DFT results

PET-OMat-S (machine-learned potential) predicts that RuPtNi6 in Pmm2, No. 25 has a heat of formation of 0.04 eV atom⁻¹.
AM05 gives rocksalt indium monotelluride (at 2 GPa) (remark: without LO-TO splitting) a highest optical phonon frequency at Γ of 99 cm-1.
PBEsol+D3(BJ) gives In2Ga2AlP5 in C222, No. 21 (remark: doubtful: it includes the strain energy of another functional's geometry) a ΔE relative to the Imm2 configuration of 0.419 meV/atom.
DFT-LDA predicts that Se in P3121 has an average volume per atom of 22.9 Å³/atom. Experiment gives it a volume of 27.26 Å³/atom (diffraction).
DFT (PBE) predicts that wurtzite GaN in P63mc (remark: without LO-TO splitting) has a highest optical phonon frequency at Γ of 653 cm-1. Experimentally, GaN (P63mc) has a highest zone-centre phonon of 692 cm⁻¹ (300 K, inelastic x-ray scattering).
DFT (PBEsol) predicts that PdPtMn2 in F-43m, No. 216 (remark: not the ground state) has a magnetic moment per atom of 1.90 μB/atom.
PBE+D3(BJ) predicts that WVS2Se2 in P3m1, No. 156 has an average volume per atom of 18.2 Å³/atom.
SevenNet-0 (machine-learned potential) gives La2FeAlO6 in R-3 (-3% uniaxial strain along [0001]) a total energy per atom referenced to zero strain of 7.945 meV/atom and a uniaxial stress (+ tensile, − compressive) of -7.214 GPa.